HSE predicts that C₁₆H₁₂O₂S₂ (P2₁/c) has a computed direct band gap of 3.41 eV and a computed band-gap energy (incl. SOC) of 3.41 eV.
HSE predicts that Rh₂AgF₁₂ (P-1) has a computed direct band gap of 1.71 eV.
HSE predicts that Ra3CdGe2O8 (P-3m1) has a computed direct band gap of 4.56 eV, a computed band-gap energy (incl. SOC) of 4.39 eV and a computed minimum vertical band gap in the presence of SOC of 4.47 eV.
HSE gives beryllium diphosphide (C2/c) a computed direct band gap of 1.65 eV and a computed band-gap energy (incl. SOC) of 1.53 eV.
r²SCAN gives TcLi₃H₇ (P1) a computed direct band gap of 0.99 eV.
HSE gives SO2F2 (P41212) a computed direct band gap of 8.36 eV and a computed band-gap energy (incl. SOC) of 8.34 eV.
r2SCAN+U gives FeRbCl₃ (C2/c) a computed direct band gap of 3.04 eV.
HSE gives BaBe2Si2O7 (Pmn21) a computed direct band gap of 7.98 eV and a computed band-gap energy (incl. SOC) of 7.64 eV.
HSE gives C₁₁H₁₃ClN₂O₂ (P2₁) a computed direct band gap of 4.17 eV and a computed band-gap energy (incl. SOC) of 4.17 eV.
HSE predicts that KPdRhF6 (Imma) has a computed direct band gap of 3.19 eV.
HSE predicts that In₂BaTe₂S₂ (Cccm) has a computed direct band gap of 2.73 eV, a computed band-gap energy (incl. SOC) of 2.40 eV and a computed minimum vertical band gap in the presence of SOC of 2.66 eV.
HSE predicts that SnSrSeS (Pmm2) has a computed direct band gap of 0.59 eV, a computed band-gap energy (incl. SOC) of 0.47 eV and a computed minimum vertical band gap in the presence of SOC of 0.47 eV.
HSE predicts that Cs2NpF6 (P-3m1) has a computed direct band gap of 4.16 eV.
HSE predicts that Pr₅Si₂O₁₇Se₃F (P-1) (remark: 4f levels left out) has a computed direct band gap of 5.65 eV.
HSE gives PuAcO₅H (C2/c) a computed direct band gap of 2.62 eV.
HSE gives TlCl₂ (I4₁/a) a computed direct band gap of 3.09 eV, a computed band-gap energy (incl. SOC) of 2.97 eV and a computed minimum vertical band gap in the presence of SOC of 3.09 eV.
HSE gives IrAgF₆ (I-4m2) a computed direct band gap of 2.10 eV.
HSE gives KSr2TiCl8 (P2/m) a computed direct band gap of 2.80 eV.
r2SCAN+rVV10 predicts that CaYbInS4 (Pnma) has a computed direct band gap of 0.34 eV and a computed band-gap energy (incl. SOC) of 0.20 eV.
HSE gives K2In2SnO6 (C2/m) a computed direct band gap of 3.96 eV, a computed band-gap energy (incl. SOC) of 3.85 eV and a computed minimum vertical band gap in the presence of SOC of 3.96 eV.
HSE gives AmI₃O₉ (P2₁/c) a computed direct band gap of 3.36 eV.
HSE predicts that PaSc₂NaO₆ (R3) has a computed direct band gap of 5.21 eV, a computed band-gap energy (incl. SOC) of 5.01 eV and a computed minimum vertical band gap in the presence of SOC of 5.02 eV.
HSE gives C₈H₁₆Ag₂N₈Pt (P-1) a computed direct band gap of 3.54 eV, a computed band-gap energy (incl. SOC) of 3.38 eV and a computed minimum vertical band gap in the presence of SOC of 3.42 eV.
r2SCAN+rVV10 predicts that C₇H₁₅ClN₂O₄ (P1) has a computed direct band gap of 5.33 eV.
HSE predicts that UMgSrO₅ (C2/c) has a computed direct band gap of 4.04 eV, a computed band-gap energy (incl. SOC) of 3.70 eV and a computed minimum vertical band gap in the presence of SOC of 3.70 eV.
HSE gives Li₄K₂SbP (Pmm2) a computed direct band gap of 1.33 eV, a computed band-gap energy (incl. SOC) of 1.31 eV and a computed minimum vertical band gap in the presence of SOC of 1.31 eV.
As measured, CdLi2SiS4 (Pmn21) has a band gap of 3.76 eV. As measured, CdLi2SiS4 (orthorhombic, Pmn21) has a band gap of 3.76 eV. HSE predicts that CdLi₂SiS₄ (I-4) has a computed direct band gap of 4.49 eV and a computed band-gap energy (incl. SOC) of 4.35 eV.
HSE gives SrTlF₅ (C2/c) a computed direct band gap of 4.94 eV, a computed band-gap energy (incl. SOC) of 4.95 eV and a computed minimum vertical band gap in the presence of SOC of 4.95 eV.
HSE gives FrSeO₂F (P2₁/m) a computed direct band gap of 5.06 eV, a computed band-gap energy (incl. SOC) of 5.02 eV and a computed minimum vertical band gap in the presence of SOC of 5.02 eV.
HSE predicts that PuPbLiO₅ (C2/c) has a computed direct band gap of 2.82 eV.
HSE predicts that Fr₃RbTe₂O₆ (P-3m1) has a computed direct band gap of 4.69 eV, a computed band-gap energy (incl. SOC) of 4.53 eV and a computed minimum vertical band gap in the presence of SOC of 4.67 eV.
HSE gives Ca5O4(OH)2 (P-3m1) a computed direct band gap of 5.76 eV and a computed band-gap energy (incl. SOC) of 5.63 eV.